First-principles data

compound; space group; functional; average volume per atom [Å³/atom]; experiment
ordered MgS0.25Se0.25Te0.5; Pm; AM05; 29; -
ordered LiAl0.5Ga0.5Te2; I-4; PET-OMat-S (machine-learned potential); 31; -
spinel MgGa2O4; Fd-3m; LDA; 10; -
FeNi2Pt; P4/mmm; PBEsol; 12; -
ordered Al0.75Ga0.25N; P-43m; WC; 11; -
ordered Zn0.75Cd0.25Te; P-43m; PBEsol+D3(BJ); 29; -
ordered Mg0.25Cd0.75O; Pm; WC; 15; -
TiO2; P6222; PBE; 20; TiO2 (P42/mnm): volume = 10.39 Å³/atom (diffraction)
Ta2NbC3; Immm; PBEsol; 11; -
B2NP; Cm; GFN1-xTB (tight binding); 10; -
OsPt4; R-3m; PBEsol; 15; -
MnBi; P63/mmc; PBEsol; 22; volume = 24.50 Å³/atom (diffraction)